Within DFT-r2SCAN, AlN is found to have a bulk modulus K of 210 GPa. Experimentally, it has a bulk modulus of 208 GPa (wurtzite, powder, high-pressure XRD). Within DFT-r2SCAN, MgSn₂O₅ [Cmcm] (remark: the crystal is unstable) is found to have a reaction energy for O₂ evolution of 5.30 eV per molecule. Within DFT-r2SCAN, LiBeAsO₄ [I-4] is found to have a mass per unit volume of 3.47 g/cm^3, an energy above the convex hull of competing phases of -32 meV/atom and an atomization energy per atom of 4.92 eV/atom. Ti₂Ag [I4/mmm] was studied in the RPA on the volume (on r2SCAN's orbitals), where its equilibrium volume V0 within the random phase approximation (RPA) equals 17.20 Å^3/atom. Within the RPA on formation and cohesion (on r2SCAN's orbitals), sulvanite-type Cu₃VTe₄ [P-43m] is found to have a RPA formation energy of -0.306 eV/atom. Within DFT-r2SCAN, the B11 TiAu(001) surface is found to have a surface energy per unit area of 1.58 J m⁻². Within r2SCAN+rVV10, Na₂TlBi [Fm-3m] is found to have a mass per unit volume of 6.99 g/cm^3, an energy above the convex hull of competing phases of -23 meV/atom and an atomization energy per atom of 2.16 eV/atom. Within DFT-r2SCAN, the (100) surface of Nb4FeP [I422] is found to have a surface energy per unit area of 2.59 J m⁻². Zr₂CoGe₂ [C2/m] was studied in PBEsol+DMFT at 600 K with a fixed double counting, paramagnetic, where its DMFT-calculated electronic gap of the paramagnet equals 0.0 eV, its ratio of the DMFT effective mass to the band mass equals 1.28, its DMFT Sommerfeld coefficient Cel/T per formula unit equals 9.6 mJ/(mol K²), its maximum DMFT instantaneous local moment √⟨m_z²⟩ equals 1.42 μ_B and its largest long-time local moment (z component, paramagnetic DMFT) equals 0.28 μ_B. Within DFT-r2SCAN, the (111) surface of half-Heusler ScNiSb [F-43m] (no spin) (remark: may be polar) is found to have a surface energy per unit area of 1.75 J m⁻². V2WMo [Fm-3m] was studied in DFT-r2SCAN, where its mass per unit volume equals 11.04 g/cm^3, its energy above the convex hull of competing phases equals 10 meV/atom, its atomization energy per atom equals 5.84 eV/atom and its DOS at EF equals 0.72 per eV per atom. Within r2SCAN+rVV10, the BaCa₂P₂(10-12) surface [P-3m1] is found to have a surface energy per unit area of 0.73 J m⁻².